DFT results

At the SevenNet-l3i5 (machine-learned potential) level, rhombohedral Fe7Nb6 (R-3m, No. 166) shows a heat of formation of -0.17 eV atom⁻¹.
At the PBEsol level, monoclinic Al2InN6Sc3 (Cm, No. 8) shows a heat of formation of -1.33 eV atom⁻¹.
According to RPBE, monoclinic AlMgO5P (P21/c, No. 14) (remark: doubtful: it includes the strain energy of another functional's geometry) has a heat of formation of -2.58 eV atom⁻¹. In experiments on AlMgO5P (phase not stated), the formation enthalpy is -2405 kJ/mol.
At the SCAN level, orthorhombic AlGaNP (Pmn21, No. 31) (remark: doubtful: it includes the strain energy of another functional's geometry) shows a heat of formation of -0.55 eV atom⁻¹.
According to SevenNet-l3i5 (machine-learned potential), trigonal Cd2Mn3Te6Zn (P312, No. 149) (remark: not the ground state) has a heat of formation of -0.15 eV atom⁻¹.
According to PET-MAD-S 1.6 (machine-learned potential), a 2D sheet of monoclinic PdPtS4 (P2/m, No. 10) (1 layer thick) (remark: doubtful: it includes the strain energy of another functional's geometry) has a heat of formation of -0.35 eV atom⁻¹.
At the MACE-MPA-0 (machine-learned potential) level, rhombohedral AlLuO3 (R3c, No. 161) shows a heat of formation of -3.47 eV atom⁻¹.
At the rSCAN level, orthorhombic ordered In0.8Ga0.2P (Imm2, No. 44) (remark: doubtful: it includes the strain energy of another functional's geometry) shows a heat of formation of -0.39 eV atom⁻¹.
At the PBE level, monoclinic Nb3O8W (C2/m, No. 12) (remark: doubtful: it includes the strain energy of another functional's geometry) shows a heat of formation of -2.33 eV atom⁻¹.
According to optB88-vdW, Ta3N5 (Cmcm) (remark: doubtful: it includes the strain energy of another functional's geometry) has a heat of formation of -1.48 eV atom⁻¹. Experiment gives Ta3N5 (Cmcm) a formation enthalpy of -849.8 kJ/mol, or -1.101 eV/atom (powder, high-temperature oxide melt drop solution calorimetry).
At the PBE level, monoclinic CGe3Si12 (Pm, No. 6) (remark: doubtful: it includes the strain energy of another functional's geometry) shows a heat of formation of 0.12 eV atom⁻¹.
According to PBE, trigonal ordered Cd0.25Zn0.75O (P3m1, No. 156) has a heat of formation of -1.28 eV atom⁻¹.
According to PET-OMAD-S+D3(BJ) (machine-learned potential), a 2D sheet of rhombohedral BrPW (R3m, No. 160) (1 layer thick) has a heat of formation of -0.02 eV atom⁻¹.
According to PW91, monoclinic ordered Ge0.375Sn0.25Si0.375 (Cm, No. 8) (remark: doubtful: it includes the strain energy of another functional's geometry) has a heat of formation of 0.16 eV atom⁻¹.
At the r²SCAN level, CsRbMg2Br3I3 (P-6m2) (remark: doubtful: it includes the strain energy of another functional's geometry) shows a heat of formation of -1.78 eV atom⁻¹.
According to PW91, orthorhombic B3CoHf3Ru2 (Amm2, No. 38) (remark: doubtful: it includes the strain energy of another functional's geometry) has a heat of formation of -0.68 eV atom⁻¹.
At the LDA level, B11 AgZr (remark: doubtful: it includes the strain energy of another functional's geometry) shows a heat of formation of -0.16 eV atom⁻¹.
At the PBE+D3(BJ) level, a sheet of AuAlSe2 (Pmn21) (1 layer) shows a heat of formation of -0.24 eV atom⁻¹.
According to MACE-MPA-0 (machine-learned potential), monoclinic ordered Hf0.5Ti0.5O2 (C2/m, No. 12) has a heat of formation of -3.45 eV atom⁻¹. In experiments on HfTiO4 (orthorhombic alpha-PbO2 type, disordered, Pbcn), the formation enthalpy is -2034 kJ/mol (powder, 298 K, oxide-melt solution calorimetry with tabulated oxide enthalpies).
At the PW91 level, rhombohedral Fe6LiSi4 (R-3m, No. 166) (remark: doubtful: it includes the strain energy of another functional's geometry) shows a heat of formation of -0.35 eV atom⁻¹.
According to PBEsol, Pt4SiGe3 (Pm) has a heat of formation of -0.56 eV atom⁻¹.
According to LDA, orthorhombic S4SnW (Imma, No. 74) (remark: doubtful: it includes the strain energy of another functional's geometry) has a heat of formation of -0.54 eV atom⁻¹.
At the PET-OMAD-S (machine-learned potential) level, monoclinic ordered Ga0.6Al0.4As0.8P0.2 (Cm, No. 8) shows a heat of formation of -0.37 eV atom⁻¹.
According to PET-MAD-S 1.6 (machine-learned potential), monoclinic AlAs5In5P (Pm, No. 6) has a heat of formation of -0.41 eV atom⁻¹.
At the r2SCAN+rVV10 level, MoSeTe (Pm) (remark: doubtful: it includes the strain energy of another functional's geometry) shows a heat of formation of -0.45 eV atom⁻¹.
According to PBEsol, cubic ordered Sc0.75Al0.25N (Pm-3m, No. 221) has a heat of formation of -1.80 eV atom⁻¹.
At the PBE+D3 level, rhombohedral Br3Cl3K2Se (R-3m, No. 166) (remark: doubtful: it includes the strain energy of another functional's geometry) shows a heat of formation of -1.46 eV atom⁻¹.
At the vdW-DF level, orthorhombic Cu2MoTi (Pmn21, No. 31) shows a heat of formation of 0.17 eV atom⁻¹.
According to PBEsol, monoclinic C5Hf6 (C2/m, No. 12) has a heat of formation of -0.97 eV atom⁻¹.
At the SevenNet-0 (machine-learned potential) level, In3Al3Sb2PAs3 (P31m) shows a heat of formation of -0.28 eV atom⁻¹.
At the SevenNet-l3i5 (machine-learned potential) level, cubic Cl3Eu2F (Pn-3m, No. 224) shows a heat of formation of -2.67 eV atom⁻¹.
At the PBE level, vacancy-ordered double perovskite Br6Rb2Sn shows a heat of formation of -1.31 eV atom⁻¹.